Computed values

| crystal | symmetry | system | measured | functional | remark | result |
|---|---|---|---|---|---|---|
| In | I41/amd | - | In (I4/mmm): volume = 26.02 Å³/atom (diffraction) | GGA-PBEsol | doubtful | V/N 26.2 Å³ per atom |
| Cd3PAs | Cmme | - | - | GGA-PBEsol | - | formation energy 0.14 eV atom⁻¹ |
| CSi₂N₄ | P2₁/m | under uniaxial strain of +2% in the [010] direction | - | MACE-MPA-0 (machine-learned potential) | - | strain energy Es 4.351 meV/atom; uniaxial stress (tension positive) 7.450 GPa |
| PdTaNbS6 | Cm | +0.75% uniaxial strain along [010] | - | PBE+D3(BJ) | - | longest center-to-vertex distance in the Ta coordination polyhedron 2.586 angstrom; mean strain normal to the load axis -0.145 % |
| hafnium titanium selenide HfTiSe₄ | I4̄m2 | external pressure of 5 GPa | - | GGA-PBEsol | - | V/N 21.1 Å³ per atom |
| Pt | Fm-3m | at 3 GPa | Pt (Fm-3m) at ambient pressure: volume = 15.09 Å³/atom (diffraction) | GGA-PBEsol | - | V/N 14.9 Å³ per atom |
| willemite-II Si3N4 | I-43d | - | - | GFN1-xTB (tight binding) | doubtful | orientationally averaged effective hole mass (harmonic average) 2.399 m_0 |
| CrGe₂Se₃ | Immm | - | - | r²SCAN | - | net magnetization 0.67 μ_B/atom |
| rutile germanium oxide | P4₂/mnm | (001) in-plane biaxial strain of -1% | unstrained GeO2 (rutile, P42/mnm): band gap = 4.68 eV (10 K, optical absorption) | GW (G₀W₀@PBE) | - | calculated band-gap energy 3.23 eV |
| In₃GaTe₂Se₂ | P3m1 | (0001) in-plane biaxial strain of +2.4% | - | HSE06@PBE | doubtful: a single step from semilocal orbitals may not be sound here | calculated min. direct gap 0.383 eV |
| SnGe₄Si₇ | Cm | under uniaxial strain of +0.75% in the [010] direction | - | LDA | doubtful | effective mass of electrons 0.29 m_0 |
| tungsten molybdenum silicide WMoSi₄ | Cmmm | (100) in-plane biaxial strain of +3% | - | GGA-PBEsol | - | density of states within about 0.2 eV of the Fermi energy 0.113 states/eV per atom; strain energy Es 39.42 meV/atom; avg. in-plane stress (+ = tension) 14.54 GPa |
| Ru-Ni compound Ru₂Ni | P4/nmm | (100) in-plane biaxial strain of -2% | - | r²SCAN | - | lattice parameter c 10.58 angstrom; crystal density 11.73 g/cm³; mean nearest-neighbor separation 2.518 angstrom; shortest bond length from Ni to its first coordination sphere 2.423 angstrom; longest center-to-vertex distance in the Ni coordination polyhedron 2.689 angstrom; out-of-plane strain ε⊥ for the (100) orientation 1.486 % |
| barium hafnium zirconium oxide Ba₃HfZr₂O₉ | Cmmm | - | - | GGA-PBE | - | V/N 15.1 Å³ per atom |
| hafnium niobium nitride HfNb₂N₃ | P3̄m1 | external pressure of 2.5 GPa | - | GGA-PBEsol | - | V/N 10.7 Å³ per atom |
| LiCa₃MgB₃N₆ | R3̄m | (0001) in-plane biaxial strain of +1.2% | - | r²SCAN | - | out-of-plane strain ε⊥ for the (0001) orientation -0.721 % |